1. Ba3S2Se (space group P-6m2), lanthanum replacing barium (next to 3 S and 3 Se), 16.7% La: LDA (remark: doubtful) net spin magnetization integrated over the cell 0.000 μB, max. atomic spin moment ms 0.000 μB
2. Mg2AlInP2O10 (space group P21): MACE-MPA-0 (machine-learned potential) (remark: doubtful: the cell and its end members may not have kept one structure) enthalpy of mixing ΔH_mix from the P21/c end members MgAlPO5 and MgInPO5 12.65 meV atom⁻¹
3. Sn4Se3S5 (space group Cm), sheet, 1 layer: HSE06 calculated energy band gap 1.72 eV [experiment: bulk SnS1.25Se0.75 (alloy, P-3m1): optical gap 1.71 eV (300 K, piezoreflectance)]
4. W6C5 (space group C2/m): PBEsol lowest optical-branch frequency at the BZ center (negative for an imaginary mode) 101.6 cm^-1
5. SnGeSSe (space group Pmc21): PET-OMat-S (machine-learned potential) GH 12.86 GPa, aggregate Young's modulus Y (VRH) 31.86 GPa, VRH Poisson's ratio 0.238, polycrystalline longitudinal sound velocity 2.741 km s⁻¹, transverse elastic wave velocity in the polycrystal 1.606 km s⁻¹, Debye temperature from elastic constants 180.9 K
6. HfSiO4 (hafnium silicate) (space group Cmmm), (0 1 0) slab, 9.8 Å film: PBEsol electron affinity 5.83 eV
7. AuIn4 (space group Ccce), (1 1 0) slab, 11.3 Å film: r²SCAN surface formation energy 0.53 J/m^2
8. Ta2WMo2 (space group Fmmm), (010) surface, 6.9 Å film: r²SCAN vacuum work function 4.81 eV
9. Ge3C (space group R3m): PET-OMat-S (machine-learned potential) GH 46.71 GPa, aggregate Young's modulus Y (VRH) 117.7 GPa, C11 131.5 GPa, C12 44.20 GPa, C13 53.25 GPa, C33 181.4 GPa
10. epsilon-Ag3Sn (space group Pmmn), (100) surface, 7.2 Å film: LDA surface formation energy 1.05 J/m^2
11. Cu2NI (space group C2), (1 0 0) slab, 7.0 Å film: PBEsol DOS near EF (about ±0.2 eV) 0.507 states/eV per atom
12. PbSiC2 (space group P-4m2), neutral lead on the silicon site, 32-atom cell, from the pure elements: MACE-MPA-0 (machine-learned potential) energy of formation 3.70 eV
13. FeNiB2 (space group Pmn21): RPBE calculated energy band gap 0.00 eV
14. BaTl2 (space group P63/mmc), (10-11) slab, 8.0 Å film: PW91 (remark: doubtful: it includes the strain energy of another functional's geometry) surface formation energy 0.53 J/m^2
15. TiTaC2 (space group R-3m), fluorine replacing carbon, 1 in 14: PBEsol substitution energy -1.95 eV
16. TiMoN2 (space group P-6m2), (11-20) slab, 4.3 Å film: PBEsol vacuum work function 3.98 eV